DFT results

monoclinic Zr2TiS5Se (Cm); rev-vdW-DF2; formation energy -1.56 eV/atom
tetragonal RuCeSbO (P4/nmm); rev-vdW-DF2; density of states within about 0.2 eV of the Fermi level 1.755 states/eV per atom; spin polarisation near the Fermi level 71.53 %; largest spin moment on one atom 0.667 μB
monoclinic Cd2RbKSb2Cl12 (C2); SCAN (remark: doubtful: it includes the strain energy of another functional's geometry); formation energy -1.39 eV/atom
InSb (Pmna), +3% uniaxial strain along [001], other dimensions held; r²SCAN; calculated band gap 0.00 eV [measured: unstrained InSb (cubic, F-43m): band gap = 0.18 eV (300 K)]
monoclinic RuZr4Si4 (C2/m); revTPSS; density of states within about 0.2 eV of the Fermi level 0.475 states/eV per atom
rhombohedral Al2In3N2P3 (R3m), under biaxial strain of -2% in the (0001) plane; r²SCAN; energy relative to the unstrained cell 10.15 meV/atom; mean in-plane stress, positive in tension -4.224 GPa
trigonal Sn3TaS2Se6 (P3m1), at a pressure of 4.5 GPa; r2SCAN+D3(BJ); calculated band gap 0.00 eV
U3O8 (Cmmm), +2.25% biaxial strain in the (010) plane; MS1; magnetic moment 0.18 μB/atom
cubic Pt3Hf (Pm-3m), in the unit cell of CrPt3; r²SCAN; mean distance to the nearest neighbour 2.755 Å; mean distance from the Hf site to its 12 nearest neighbours 2.755 Å
rhombohedral Sc2Te3 (R-3c); B1WC; volume 29.3 Å³/atom [measured: Sc2Te3 (Fddd): volume = 29.41 Å³/atom (298 K, diffraction)]
monoclinic Al4Cu2TaNb (C2); BEEF-vdW; volume 15.4 Å³/atom
BaLaFeTaO6 (I-4); GGA-PBEsol; reflectance at 589 nm 16.52 %; refractive index at 589 nm 2.350; extinction coefficient at 589 nm 0.196; refractive index at 193 nm 2.085; extinction coefficient at 193 nm 1.215
orthorhombic YMg3Te4 (Cmmm), under biaxial strain of +2% in the (001) plane; r²SCAN; reflectance at 589 nm 19.33 %; refractive index at 589 nm 2.551; extinction coefficient at 589 nm 0.202; refractive index at 193 nm 1.374; extinction coefficient at 193 nm 2.344
Ti3Ru (Fm-3m), at 5 GPa; BEEF-vdW; density of states within about 0.2 eV of the Fermi level 1.427 states/eV per atom; mean Fermi velocity 3.015 10⁵ m/s; spin polarisation near the Fermi level -13.94 %; largest spin moment on one atom 0.911 μB
trigonal Al2B6N5P3 (P3m1); HSE; calculated band gap 1.02 eV
cubic Rb2SeI6 (Fm-3m); HSE; volume 42.9 Å³/atom